Simulation summary

trigonal Hf$_2$SSe$_3$ (P$\bar{3}$m1, #164), P-3m1 order with 25% unlike pairs
functional: PBE+D3(BJ)
density: 7.363 g cm⁻³
average nearest-neighbor distance ⟨d$_{NN}$⟩: 2.626 Å
cell parameter a: 3.689 Å
c: 23.95 Å

RuNiCuAl (P4mm)
functional: WC
E$_{form}$: -0.18 eV/atom

trigonal Ag$_5$LiF$_6$ (P$\bar{3}$m1, #164), -2% biaxial strain in the (0001) plane
functional: GGA-PBE
strain along the (0001) plane normal: 1.696 %

Ca5Ga2As6 (Pbam)
functional: r²SCAN
cell parameter a: 11.39 Å
b: 13.18 Å
c: 4.153 Å
density: 4.206 g cm⁻³
average nearest-neighbor distance ⟨d$_{NN}$⟩: 2.687 Å
shortest Ga–X distance (X in the first shell): 2.473 Å
observed: a = 11.357, b = 13.224, c = 4.138 Å (diffraction, on the paper's own axes), density = 4.218 g/cm³ (orthorhombic, X-ray density)

NbO2 (I41/amd), at 6 GPa
functional: SevenNet-0 (machine-learned potential)
ΔH relative to the CaF₂-type structure: -44.43 meV per atom

cubic TlSe (thallium monoselenide) (F$\bar{4}$3m, #216)
functional: GGA-PBE
calculated bandgap: 0.00 eV
observed: TlSe (tetragonal, I4/mcm): band gap = 0.75 eV

Cd8Se3Te5 (Pm), Pm order with 33% unlike pairs
functional: r²SCAN
total energy with respect to the Pm configuration with 46% unlike-atom pairs: -0.570 meV per atom

In2SbBi (P21/m), +2.4% biaxial strain in the (001) plane
functional: TPSS
DOS near E$_F$ (about ±0.2 eV): 0.259 states/eV per atom

tetragonal HfWO$_5$ (I4mm, #107), at 3 GPa
functional: LAK
remark: doubtful
hole effective mass (harmonic mean over directions): 1.585 m₀

TaVC2 (P-6m2)
functional: MACE-MPA-0 (machine-learned potential)
remark: without LO-TO splitting
top zone-centre optical mode: 575 cm⁻¹

trigonal Zn$_2$SSe (P3m1, #156), +4.5% uniaxial strain along [11-20], other dimensions held
functional: revTPSS
calculated minimum vertical band gap: 1.390 eV

monoclinic Ti$_3$SiO$_8$ (P2/m, #10), -1.2% biaxial strain in the (001) plane
functional: PET-OMat-S (machine-learned potential)
energy relative to the unstrained structure: 3.145 meV per atom
direction-averaged in-plane stress σ$_{ip}$ (positive for tension): -4.339 GPa